Experiment gives BaO (Fm-3m) a band gap of 4.2 eV (single crystal). Calculations on rock-salt BaO in Fm-3m with PBEsol yield a calculated band-gap energy of 1.83 eV.
In the lab, ZnO (adamantine, P63mc) shows a band gap of 3.3 eV (300 K). With GW (G0W0@PBE), we obtain for B1 ZnO a calculated band-gap energy of 2.40 eV.
Calculations on K3BrO in Pm-3m, No. 221 (with the lattice vectors of K3AuO) with GW (G0W0@PBE) yield a calculated band-gap energy of 2.02 eV.
Experiment gives SnTe (Fm-3m) a band gap of 0.18 eV (NaCl type, at L). With LDA, we obtain for rock-salt SnTe a calculated band-gap energy of 0.00 eV.
Calculations on zircon-type YAsO4 with mBJ yield a calculated band-gap energy of 5.74 eV.
When unstrained CdS (sphalerite, F-43m) is measured, the band gap is 2.42 eV (298 K). Calculations on hawleyite (CdS) ((001) biaxial strain, ε = +2.4%) with HSE06 yield a calculated band-gap energy of 1.71 eV.
Calculations on Li2CAs2 in I4/mmm with PBEsol yield a calculated band-gap energy of 0.68 eV.
Calculations on Au2AgSn in P-6m2, No. 187 with LDA yield a calculated band-gap energy of 0.00 eV.
Experimentally, MoB2 (P6/mmm) has a band gap of 0 eV (hexagonal, metallic, no gap). Calculations on α-MoB2 in P6/mmm, No. 191 with r²SCAN+SOC yield a calculated band-gap energy of 0.00 eV.
When Ga2AlN3 (alloy, P63mc) is measured, the band gap is 4.09 eV (film, photoluminescence peak). Calculations on Ga2AlN3 in P-3m1 (on the lattice of Sc2AlN3) with GW (G0W0@PBE) yield a calculated band-gap energy of 1.60 eV.
Calculations on HfTaNb2N4 in P-6m2, No. 187 with LDA yield a calculated band-gap energy of 0.00 eV.
Calculations on SnSi7 in P-4m2, No. 115 with PBEsol yield a calculated band-gap energy of 0.17 eV.
Calculations on B2AsSb in P-4m2 (+2.4% biaxial strain in the (001) plane) with PW91 yield a calculated band-gap energy of 0.53 eV.
With PBE, we obtain for Ba2PdO3 in Immm a calculated band-gap energy of 0.00 eV.
Experiment gives InN (P63mc) at ambient pressure a band gap of 0.7 eV (300 K, direct). With r²SCAN+D3(BJ), we obtain for InN (at a pressure of 15 GPa) a calculated band-gap energy of 0.38 eV.
With HSE06@PBE, we obtain for PbZn2S2Se in I-4m2, No. 119 (with the lattice vectors of CdZn2S2Se) a calculated band-gap energy of 1.42 eV.
Experiment gives unstrained AlF3 (R-3c) a band gap of 11.0 eV (approximate value). Calculations on α-AlF3 in R-3c (-3% biaxial strain in the (0001) plane) with PBE0@PBE yield a calculated band-gap energy of 11.30 eV.
Experimentally, SrBi2O6 (P-31m) has an optical gap of 1.93 eV (diffuse reflectance). With PBEsol, we obtain for SrBi2O6 in P-31m (remark: doubtful) a calculated band-gap energy of 1.26 eV.
With PW91, we obtain for CdCuP in P6_3/mmc, No. 194 a calculated band-gap energy of 0.00 eV.
When unstrained Sn (I41/amd) is measured, the band gap is 0 eV (a metal, no gap). With PBE, we obtain for beta-Sn in I4_1/amd, No. 141 ((001) biaxial strain, ε = -1%) a calculated band-gap energy of 0.00 eV.
In experiments on Cd (P63/mmc), the band gap is 0 eV (a metal, no gap). With PBE, we obtain for hcp Cd a calculated band-gap energy of 0.00 eV.
In experiments on InGaO3 (β-Ga2O3 type, C2/m), the band gap is 3.3 eV (approximate). Calculations on hexagonal InGaO3 in P6_3/mmc, No. 194 with HSE06@PBE yield a calculated band-gap energy of 3.13 eV.
Experiment gives unstrained AlSb (sphalerite, F-43m) a band gap of 1.58 eV (300 K, indirect). With PBE0, we obtain for AlSb ((001) biaxial strain, ε∥ = +1.5%, ε⊥ = 0) a calculated band-gap energy of 2.36 eV.
With GLLB-SC, we obtain for BeSO4 in I-4 (+1.2% biaxial strain in the (001) plane) a calculated band-gap energy of 11.36 eV.